W₂AuPd₃ [Pmm2], +2.4% strain along [001], no Poisson relaxation by r2SCAN+D3(BJ)+SOC -> density of states within about 0.2 eV of the Fermi level 0.527 states/eV per atom, energy relative to the unstrained cell 11.25 meV/atom, uniaxial stress, positive in tension 9.546 GPa
CuC₂N₂S₂ [C2/m] by PBEsol+SOC -> density of states within about 0.2 eV of the Fermi level 0.396 states/eV per atom, largest spin moment on one atom 0.436 μB, largest orbital moment on one atom, in size 0.060 μB; vs experiment: CuC2N2S2 (triclinic chain structure, P-1): ordered moment = 0.3 μB (for Cu, 1.4 K, powder neutron diffraction)
TaTi₂Mo₅ [I4/mmm] by HSE -> density of states within about 0.2 eV of the Fermi level 0.771 states/eV per atom, shear modulus (Hill average) 56.19 GPa, Young's modulus (Hill average) 155.4 GPa, elastic constant C11 314.1 GPa, elastic constant C12 211.7 GPa, elastic constant C13 155.1 GPa
W₃Ge [P4/mmm] by GGA-PBEsol -> density of states within about 0.2 eV of the Fermi level 0.810 states/eV per atom, mean Fermi velocity 4.612 10⁵ m/s, Drude plasma energy (mean over directions) 6.390 eV, Drude plasma energy (in the basal plane) 6.155 eV, Drude plasma energy (along c) 6.834 eV, resistivity times mean free path, ρλ (mean over directions) 6.996 10⁻¹⁶ Ω m²